At the DFT (PBEsol) level, Au5SiP in P4/mmm shows a volume of 17.3 Å³ per atom. According to N12, TiSi4TaC6 in P3m1 (+2.4% biaxial strain in the (10-10) plane) has a volume of 11.4 Å³ per atom. According to rev-vdW-DF2, PtSnTe3S in P3m1 (-1% uniaxial strain along [11-20]) has a volume of 26.7 Å³ per atom. At the PET-OMat-S (machine-learned potential) level, Sn3GeSi6 in R3m shows a volume of 25.1 Å³ per atom. According to DFT (LDA), Sr2RuH6 in Fm-3m, #225 has a volume of 11.4 Å³ per atom. As measured, it has a volume of 12.19 Å³/atom (diffraction). At the DFT (PBEsol) level, MgZnO2 in I41/amd, #141 (at 2.5 gigapascals) shows a volume of 9.4 Å³ per atom. According to DFT (r2SCAN), D022 niobium trialuminide has a volume of 15.8 Å³ per atom. According to DFT (LDA), BaPdGe3 in Fmm2 has a volume of 20.6 Å³ per atom. At the DFT (PBEsol) level, InAl2PAs2 in I-4m2, #119 shows a volume of 23.6 Å³ per atom. According to DFT (PBEsol), Ta2W2CN3 in P3m1 has a volume of 10.4 Å³ per atom. According to PET-OMat-S (machine-learned potential), LuTaN2O in Pmc21 has a volume of 12.6 Å³ per atom. At the hybrid DFT (HSE06) level, Fe3Si in Fm-3m (remark: doubtful) shows a volume of 12.0 Å³ per atom. In the lab, it shows a volume of 11.24 Å³/atom (diffraction). According to MACE-MPA-0+D3(BJ) (machine-learned potential), Na2Al2OSe3 in C2 has a volume of 21.3 Å³ per atom. According to hybrid DFT (HSE06), Cu2MgTiS2Se2 in Fmm2, #42 has a volume of 21.4 Å³ per atom. At the DFT (r2SCAN) level, MgCdSe2 in Pmc21, #26 shows a volume of 27.5 Å³ per atom. According to DFT (r2SCAN), W2MoPd in P4/mmm has a volume of 15.6 Å³ per atom. According to DFT (r2SCAN), Ga3AlAs2Sb2 in R3m (+2% uniaxial strain along [1-100]) has a volume of 26.2 Å³ per atom. At the DFT (r2SCAN) level, LaZnAl in Imm2, #44 (biaxially strained by +1% in the (001) plane) shows a volume of 23.3 Å³ per atom. At the HSEsol level, Hf2V3Co in R-3m (-2% uniaxial strain along [11-20]) shows a volume of 14.9 Å³ per atom. At the HISS level, LaAg2GeSi in I4mm (+2.4% biaxial strain in the (001) plane) shows a volume of 20.8 Å³ per atom. At the OFR2 level, SiSn in R-3m, #166 shows a volume of 26.7 Å³ per atom. At the HISS level, Ca2Si3 in Immm, #71 shows a volume of 20.7 Å³ per atom. At the DFT (PBEsol) level, IrAgCu3 in Cm, #8 shows a volume of 13.1 Å³ per atom. According to DFT (r2SCAN), PbHg7SSe7 in P3m1, #156 has a volume of 30.2 Å³ per atom. At the DFT (r2SCAN) level, VPt2Ni2 in C2/m shows a volume of 12.9 Å³ per atom. At the hybrid DFT (HSE06) level, VTiCN in R3m, #160 (at 5 gigapascals) shows a volume of 8.9 Å³ per atom. At the OFR2 level, CoNiAl2 in P4/mmm, #123 shows a volume of 11.5 Å³ per atom. At the DFT (LDA) level, HfZrTi2S8 in P3m1, #156 (uniaxial strain ∥ [11-20]: -1%) shows a volume of 18.9 Å³ per atom. According to hybrid DFT (HSE06), Na3TeF in Pm-3m has a volume of 20.6 Å³ per atom. At the HSE12s+SOC level, InAl3N3As in R3m, #160 (biaxially strained by +1.5% in the (0001) plane) shows a volume of 14.4 Å³ per atom. At the optB88-vdW level, CuRh3 in I4/mmm, #139 shows a volume of 13.6 Å³ per atom. At the DFT (r2SCAN) level, CrAu4 in C2/m, #12 shows a volume of 17.1 Å³ per atom.